{"formula": "TiNbMoCo", "sg": "F-43m, cubic", "xc": "hybrid DFT (HSE06)", "ΔH_f [eV atom⁻¹]": -0.19}
{"formula": "AgCu", "sg": "Pm-3m, cubic", "xc": "SCAN+rVV10", "ΔH_f [eV atom⁻¹]": 0.12}
{"formula": "WTaCu₂", "sg": "P-6m2, hexagonal", "xc": "PET-OMAD-S (machine-learned potential)", "ΔH_f [eV atom⁻¹]": 0.33}
{"formula": "YIn₂Al", "sg": "P4/mmm, tetragonal", "xc": "rVV10", "ΔH_f [eV atom⁻¹]": -0.35}
{"formula": "Sc₂InAlGa₂N₆", "sg": "Pm, monoclinic", "xc": "SevenNet-l3i5 (machine-learned potential)", "ΔH_f [eV atom⁻¹]": -0.76}
{"formula": "TiTaMoRu₃", "sg": "P3m1, trigonal", "xc": "PET-MAD-S 1.6 (machine-learned potential)", "ΔH_f [eV atom⁻¹]": -0.31}
{"formula": "CdSnAsSb", "sg": "R3m, rhombohedral", "xc": "DFT (PBEsol)", "ΔH_f [eV atom⁻¹]": -0.02}
{"formula": "AcAg₂BSe₄", "sg": "I222, orthorhombic", "xc": "AM05", "remark": "doubtful: it includes the strain energy of another functional's geometry", "ΔH_f [eV atom⁻¹]": -0.70}
{"formula": "FeNi₂ZnN", "sg": "P4/mmm, tetragonal", "xc": "hybrid DFT (HSE06)", "ΔH_f [eV atom⁻¹]": -0.20}
{"formula": "Na₂GeBrCl₃", "sg": "Amm2, orthorhombic", "xc": "hybrid DFT (HSE06)", "ΔH_f [eV atom⁻¹]": -1.40}
{"formula": "SrAs2", "sg": "P21/m", "xc": "SCAN", "remark": "doubtful: it includes the strain energy of another functional's geometry", "ΔH_f [eV atom⁻¹]": -0.88}
{"formula": "WFe₃", "sg": "Pm-3m, cubic", "xc": "rev-vdW-DF2", "ΔH_f [eV atom⁻¹]": 0.00}
{"formula": "MgSc3Ag2", "sg": "P4/mmm", "xc": "DFT (r2SCAN)", "ΔH_f [eV atom⁻¹]": -0.20}
{"formula": "Cs2KAlCl6", "sg": "Fm-3m", "xc": "DFT (PBEsol)", "ΔH_f [eV atom⁻¹]": -1.92}
{"formula": "B1 indium monoselenide", "xc": "PET-MAD-S 1.6 (machine-learned potential)", "remark": "doubtful: it includes the strain energy of another functional's geometry", "ΔH_f [eV atom⁻¹]": -0.55, "lab value": "InSe (R3m): formation enthalpy = -118 kJ/mol (at 298 K)"}
{"formula": "In₄Al₃Sb₇", "sg": "R3m, rhombohedral", "xc": "PET-MAD-S 1.6 (machine-learned potential)", "ΔH_f [eV atom⁻¹]": -0.23}